DFT results

According to GGA-PBEsol, the v_Al^0 defect (12-fold site) in intermetallic MgPtAl5 in P4/mmm, #123 (28 atoms/cell) has a mean density of states in a window of roughly ±0.4 eV centred on EF of 0.369 states/eV per atom. According to optB88-vdW, the v_Zn^0 defect in intermetallic BaCaZnIn in F-43m, #216 (32 atoms/cell) has a mean density of states in a window of roughly ±0.4 eV centred on EF of 0.768 states/eV per atom. At the r2SCAN meta-GGA level, intermetallic Pt4Ag5 in I4/mmm, #139 shows a mean density of states in a window of roughly ±0.4 eV centred on EF of 0.617 states/eV per atom. At the HSE06 hybrid DFT level, the Ir_Co defect in zirconium cobalt antimonide Zr5CoSb3 in P63/mcm, #193 (sublattice concentration 1/4) shows a mean density of states in a window of roughly ±0.4 eV centred on EF of 0.534 states/eV per atom. According to HSE06 hybrid DFT, a neutral Nb vacancy in Nb2Pt9Au in P4/mmm (24-atom cell) has a mean density of states in a window of roughly ±0.4 eV centred on EF of 0.593 states/eV per atom. At the HSE06 hybrid DFT level, the Co_Si defect in D03 triiron silicide (sublattice concentration 1/8) shows a mean density of states in a window of roughly ±0.4 eV centred on EF of 0.353 states/eV per atom, a spin polarization near the Fermi level of -37.51 %, a total spin magnetic moment of the cell of 65.63 μ_B and a largest atomic spin magnetic moment of 2.938 μ_B. At the optB88-vdW level, HfCrCo in Amm2 shows a mean density of states in a window of roughly ±0.4 eV centred on EF of 1.143 states/eV per atom. According to WC, Ta2AlC MAX phase has a mean density of states in a window of roughly ±0.4 eV centred on EF of 0.325 states/eV per atom. At the DFT-LDA level, the Si_N defect (site 3 of 6) in In2Al2N3Sb in Pm, #6 (sublattice concentration 1/12) shows a mean density of states in a window of roughly ±0.4 eV centred on EF of 0.136 states/eV per atom. According to GGA-PBEsol, intermetallic Sc4PdZnAl2 in R-3m, #166 has a mean density of states in a window of roughly ±0.4 eV centred on EF of 0.699 states/eV per atom. At the r2SCAN meta-GGA level, the v_Mn^0 defect (next to 2 Fe and 10 Mn) in intermetallic Mn7Fe in Fm-3m, #225 (32 atoms/cell) shows a mean density of states in a window of roughly ±0.4 eV centred on EF of 0.806 states/eV per atom, a spin polarization near the Fermi level of -58.19 % and a largest atomic spin magnetic moment of 3.910 μ_B. According to optPBE-vdW, the v_Nb^0 defect (site 5 of 5) in intermetallic Nb14ZnSn in P4/mmm, #123 (32 atoms/cell) has a mean density of states in a window of roughly ±0.4 eV centred on EF of 1.066 states/eV per atom. At the rev-vdW-DF2 level, Nb substituting for Cu in TiCu2Al in Fm-3m (1 in 16) shows a mean density of states in a window of roughly ±0.4 eV centred on EF of 0.502 states/eV per atom. At the r²SCAN+D3(BJ) level, the v_S^0 defect (site 1 of 7) in Mo3ReS7Te in Pm, #6 (24 atoms/cell) shows a mean density of states in a window of roughly ±0.4 eV centred on EF of 0.143 states/eV per atom, a total spin magnetic moment of the cell of 0.002 μ_B and a largest atomic spin magnetic moment of 0.103 μ_B. According to r2SCAN meta-GGA, the As_P defect (5-fold site) in lanthanum iridium platinum phosphide La2Ir2Pt2P3 in I-4m2, #119 (sublattice concentration 1/12) has a mean density of states in a window of roughly ±0.4 eV centred on EF of 0.357 states/eV per atom. According to vdW-DF2, intermetallic RuNi4Al5 in P4/mmm, #123 has a mean density of states in a window of roughly ±0.4 eV centred on EF of 0.476 states/eV per atom. At the BEEF-vdW level, the lutetium palladium platinum silicide Lu4Pd3PtSi4 in C2, #5 shows a mean density of states in a window of roughly ±0.4 eV centred on EF of 0.564 states/eV per atom. At the MS1 level, L10 iron platinum in P4/mmm, #123 shows a mean density of states in a window of roughly ±0.4 eV centred on EF of 0.601 states/eV per atom, a spin polarization near the Fermi level of -39.56 % and a largest atomic spin magnetic moment of 3.121 μ_B. Experimentally, it has an ordered moment of 2.8 μB (for Fe, by neutron diffraction, on a bulk sample). According to GGA-PBEsol, the Hf_i^0 defect in intermetallic Hf5Co2Au in I4/mcm, #140 (32 atoms/cell) has a mean density of states in a window of roughly ±0.4 eV centred on EF of 0.922 states/eV per atom. According to r²SCAN+SOC, Ti4Pd2Si3Ge in Amm2, #38 has a mean density of states in a window of roughly ±0.4 eV centred on EF of 0.553 states/eV per atom and an energy of mixing ΔE_mix (reference states: Ti2PdSi2 and Ti2PdGe2, both in space group P4/mbm) of 2.093 meV/atom. At the BEEF-vdW level, intermetallic In2SnBi2 in C2/m, #12 (remark: doubtful) shows a mean density of states in a window of roughly ±0.4 eV centred on EF of 0.458 states/eV per atom. According to DFT-LDA, the Se_P defect (site 1 of 2) in AlB3P2As2 in P3m1, #156 (sublattice concentration 1/8) has a mean density of states in a window of roughly ±0.4 eV centred on EF of 0.170 states/eV per atom. At the WC level, the palladium telluride Pd3Te in I-4, #82 shows a mean density of states in a window of roughly ±0.4 eV centred on EF of 0.445 states/eV per atom. According to r2SCAN meta-GGA, LuMnRuSi2 in I-4m2 has a mean density of states in a window of roughly ±0.4 eV centred on EF of 0.319 states/eV per atom, a spin polarization near the Fermi level of 16.20 %, a G_VRH of 85.78 GPa, a polycrystalline Young's modulus (Hill) of 216.4 GPa, a C11 of 238.7 GPa and a C12 of 111.4 GPa. At the HISS level, the hafnium zirconium titanium nitride HfZrTi4N6 in P3m1, #156 shows a mean density of states in a window of roughly ±0.4 eV centred on EF of 0.299 states/eV per atom. At the HSE06 hybrid DFT level, Fe substituting for Rh in BaRh2P2 in I4/mmm (1 in 10) shows a mean density of states in a window of roughly ±0.4 eV centred on EF of 0.398 states/eV per atom. At the r²SCAN+SOC level, Ta substituting for Lu in LuCo2Ge2 in I4/mmm (1 in 5) shows a mean density of states in a window of roughly ±0.4 eV centred on EF of 0.556 states/eV per atom. According to r²SCAN+rVV10, the zirconium nickel germanide ZrNi3Ge2 in P63/mmc, #194 has a mean density of states in a window of roughly ±0.4 eV centred on EF of 0.598 states/eV per atom. At the HSE06 hybrid DFT level, a neutral Nb vacancy in NbAuAl in I4mm (27-atom cell) shows a mean density of states in a window of roughly ±0.4 eV centred on EF of 0.340 states/eV per atom. According to WC, Hf3Zr3GeSi2 in P-62m, #189 has a mean density of states in a window of roughly ±0.4 eV centred on EF of 0.681 states/eV per atom. At the r²SCAN+rVV10 level, Al substituting for Ga (14-fold site) in Rh2NiGa3 in P4/mmm (1 in 12) shows a mean density of states in a window of roughly ±0.4 eV centred on EF of 0.413 states/eV per atom. At the TM level, the Mg_Ti defect (site 1 of 2) in titanium chromium aluminum carbide Ti4CrAlC2 in P-6m2, #187 (25% Mg-doped) shows a mean density of states in a window of roughly ±0.4 eV centred on EF of 0.626 states/eV per atom, a spin polarization near the Fermi level of 0.03 %, a total spin magnetic moment of the cell of 2.728 μ_B and a largest atomic spin magnetic moment of 3.096 μ_B.